monoclinic Zn6SeTe3S2 (C2)
functional: GGA-PBEsol
average of the 6 shortest interatomic distances from the Zn site: 2.710 Å

cubic Ru2Si (Fm-3m), pressurized to 12 GPa
functional: HSE06 hybrid DFT
density of states within about 0.2 eV of the Fermi energy: 0.765 states/eV per atom
average band velocity magnitude at E_F: 6.387 10⁵ m/s

rhombohedral ZnIn2S4 (R3m)
functional: r2SCAN+D3(BJ)
lattice parameter a: 3.874 Å
length of lattice vector c: 36.64 Å
volumetric mass density: 4.427 g/cm^3
mean nearest-neighbor separation: 2.437 Å
experiment: a = 3.85, c = 37.06 Å (α), density 4.38 g/cm³ ((III)a layered polytype)

BaCuSn3 (I4mm)
functional: PBEsol+D3
remark: doubtful: it includes the strain energy of another functional's geometry
E_f: -0.44 eV/atom

tetragonal BeCN2 (I-4m2), uniaxial strain ε = -2% along [001]
functional: r2SCAN+D3(BJ)
calculated band gap E_g: 4.18 eV

rhombohedral NaAg2InCl6 (R3), -4.5% biaxial strain in (0001), no Poisson relaxation
functional: r2SCAN meta-GGA
lowest ω_opt(Γ) (< 0 if imaginary): 41.67 1/cm
orientationally averaged electronic relative permittivity ε_r,∞: 3.522
mean long-wavelength refractive index: 1.877

rhombohedral LaCo (R-3m)
functional: SCAN
average band velocity magnitude at E_F: 1.695 10⁵ m/s

trigonal In2Ga2As3Sb (P3m1), uniaxial strain ε = +0.8% along [1-100]
functional: GGA-PBEsol
energy difference ΔE with respect to the unstrained lattice: 0.399 meV atom⁻¹
tension-positive uniaxial stress: 0.574 GPa

orthorhombic ScSn2NbO6 (Amm2)
functional: CAM-B3LYP
calculated E_g (direct): 6.284 eV

cubic MgZnTl2F6 (Fm-3m)
functional: GGA-PBEsol
E_f: -2.44 eV/atom

Ti3Se2S4 (C2/m), at 1 GPa
functional: DFT-LDA
density of states within about 0.2 eV of the Fermi energy: 0.254 states/eV per atom

trigonal CdBe7S5Se3 (P3m1), under biaxial strain of +1.5% in the (0001) plane
functional: DD-r2SCANH
calculated E_g (direct): 3.753 eV

YZrIn4 (F-43m)
functional: HSE06 hybrid DFT
average volume per atom: 23.5 Å³ per atom

trirutile MgBi2O6, uniaxial strain ε = +1% along [001]
functional: GGA-PBEsol
lowest ω_opt(Γ) (< 0 if imaginary): 65.53 1/cm

Ba2AuCu (R3m), +1.2% uniaxial strain along [1-100]
functional: GGA-PBEsol
lowest ω_opt(Γ) (< 0 if imaginary): 47.38 1/cm

tetragonal LaAg2Al2 (I4/mmm)
functional: GGA-PBEsol
density of states within about 0.2 eV of the Fermi energy: 0.640 states/eV per atom
Voigt–Reuss–Hill shear modulus: 30.92 GPa
polycrystalline Young's modulus (Hill): 82.67 GPa
C11: 129.6 GPa
C12: 45.60 GPa
C13: 74.41 GPa

tetragonal ScRh2NiB (P4/mmm), under biaxial strain of -1.5% in the (110) plane
functional: r2SCAN meta-GGA
average volume per atom: 12.7 Å³ per atom

orthorhombic SnMoTe4 (Pmmn)
functional: DFT-LDA
average volume per atom: 27.9 Å³ per atom

tetragonal LaGaAsF (P4/nmm)
functional: HSE06 hybrid DFT
calculated band gap E_g: 0.00 eV

monoclinic Co4Al4SiGe (C2/m)
functional: HSE12
average volume per atom: 12.6 Å³ per atom

orthorhombic HfTi2NbN4 (Pmm2)
functional: PET-OMat-S (machine-learned potential)
remark: without LO-TO splitting
highest-frequency Γ mode without LO–TO splitting: 704 1/cm

In4PAsSb2 (Pmm2), -0.5% biaxial strain in the (001) plane
functional: GGA-PBEsol
energy difference ΔE with respect to the unstrained lattice: 0.325 meV atom⁻¹
average of the two in-plane principal stresses (tension taken as positive): -0.343 GPa

B2 CoGa, pressurized to 6 GPa
functional: GGA-PBEsol
average volume per atom: 11.1 Å³ per atom
experiment: CoGa (Pm-3m) at ambient pressure: volume 11.92 Å³/atom (diffraction)

tetragonal Mg3YCu4 (P4/mmm)
functional: r2SCAN meta-GGA
average volume per atom: 16.9 Å³ per atom